With HSE06 hybrid DFT, we obtain for cristobalite-type BAsO<sub>4</sub> a theoretical minimum vertical gap between the valence and conduction bands of 7.30 eV.
With HSE06 hybrid DFT, we obtain for Br2 Pt3 S1 Se1 (Imm2, orthorhombic) a theoretical minimum vertical gap between the valence and conduction bands of 1.98 eV.
With HSE06 hybrid DFT, we obtain for NbOBr2 (P-1) a theoretical minimum vertical gap between the valence and conduction bands of 1.94 eV.
With HSE06 hybrid DFT, we obtain for Y6WO12 (R-3) a theoretical minimum vertical gap between the valence and conduction bands of 4.63 eV.
With HSE06 hybrid DFT, we obtain for B2 K2 O6 Zr1 (R-3m, rhombohedral) a theoretical minimum vertical gap between the valence and conduction bands of 5.34 eV, a volumetric mass density of 3.32 g cm⁻³ and a formation energy ΔE<sub>cp</sub> relative to the most competing phases of -23 meV atom⁻¹.
Calculations on lithium magnesium zinc nitride (Li<sub>3</sub>MgZn<sub>2</sub>N<sub>3</sub>) (Imm2, orthorhombic) with HSE06 hybrid DFT yield a theoretical minimum vertical gap between the valence and conduction bands of 2.45 eV, a volumetric mass density of 4.12 g cm⁻³ and a formation energy ΔE<sub>cp</sub> relative to the most competing phases of -1 meV atom⁻¹.
With HSE06 hybrid DFT, we obtain for RbNaMo3O10 (Pnma) a theoretical minimum vertical gap between the valence and conduction bands of 4.46 eV.
With HSE06 hybrid DFT, we obtain for Ca3 H4 O5 (R-3m, rhombohedral) a theoretical minimum vertical gap between the valence and conduction bands of 5.73 eV.
Calculations on Ca2 H3 O6 Sb1 (P6<sub>3</sub>cm, hexagonal) with HSE06 hybrid DFT yield a theoretical minimum vertical gap between the valence and conduction bands of 5.09 eV and a theoretical band gap with SOC of 5.02 eV.
With r2SCAN meta-GGA, we obtain for potassium magnesium antimonide (KMgSb) (P4/nmm, tetragonal) a theoretical minimum vertical gap between the valence and conduction bands of 1.75 eV.
Calculations on Al6 As8 Mg6 S15 (P2/m, monoclinic) with HSE06 hybrid DFT yield a theoretical minimum vertical gap between the valence and conduction bands of 1.49 eV.
Calculations on CaSnI4 (P21/m) with HSE06 hybrid DFT yield a theoretical minimum vertical gap between the valence and conduction bands of 3.07 eV.
Calculations on Cl4 I3 O4 Tb5 (P3, trigonal) with HSE06 hybrid DFT (remark: 4f levels left out) yield a theoretical minimum vertical gap between the valence and conduction bands of 4.07 eV.
With r2SCAN meta-GGA, we obtain for B1 Ba1 Nd1 O4 (Pmc2<sub>1</sub>, orthorhombic) (remark: 4f levels left out) a theoretical minimum vertical gap between the valence and conduction bands of 3.78 eV.
Calculations on zirconium chloride (ZrCl<sub>4</sub>) (P2/c, monoclinic) with HSE06 hybrid DFT yield a theoretical minimum vertical gap between the valence and conduction bands of 4.93 eV.
With HSE06 hybrid DFT, we obtain for LiBO2 (I-42d) a theoretical minimum vertical gap between the valence and conduction bands of 9.30 eV, a volumetric mass density of 2.91 g cm⁻³ and a formation energy ΔE<sub>cp</sub> relative to the most competing phases of -19 meV atom⁻¹. Experiment gives LiBO2 (P21/c) an optical gap of 7.56 eV (vacuum-UV transmission cutoff). Experiment gives LiBO2 (phase not stated) a density of 2.18 g/cm³ (298 K, monoclinic).
With HSE06 hybrid DFT, we obtain for F2 I1 Rb1 (C2/m, monoclinic) a theoretical minimum vertical gap between the valence and conduction bands of 4.27 eV.
With HSE06 hybrid DFT, we obtain for Mn3 S2 Se1 (I4/mmm, tetragonal) a theoretical minimum vertical gap between the valence and conduction bands of 2.83 eV.
With HSE06 hybrid DFT, we obtain for ZnBr2O4 (I-42d) a theoretical minimum vertical gap between the valence and conduction bands of 3.54 eV.
With HSE06 hybrid DFT, we obtain for Bi1 La1 O2 Te1 (I4mm, tetragonal) a theoretical minimum vertical gap between the valence and conduction bands of 1.82 eV, a volumetric mass density of 7.99 g cm⁻³ and a formation energy ΔE<sub>cp</sub> relative to the most competing phases of 69 meV atom⁻¹.
Calculations on C2 N4 Th1 (I4/mmm, tetragonal) with HSE06 hybrid DFT yield a theoretical minimum vertical gap between the valence and conduction bands of 3.75 eV.
Calculations on calcium lutetium sulfide (CaLu<sub>2</sub>S<sub>4</sub>) (C2/m, monoclinic) with HSE06 hybrid DFT yield a theoretical minimum vertical gap between the valence and conduction bands of 3.22 eV.
Calculations on sodium protactinium nitride (NaPaN<sub>2</sub>) (R-3m, rhombohedral) with HSE06 hybrid DFT yield a theoretical minimum vertical gap between the valence and conduction bands of 3.82 eV.
With HSE06 hybrid DFT, we obtain for ruthenium osmium silicide (RuOsSi<sub>2</sub>) (P2<sub>1</sub>, monoclinic) a theoretical minimum vertical gap between the valence and conduction bands of 0.92 eV.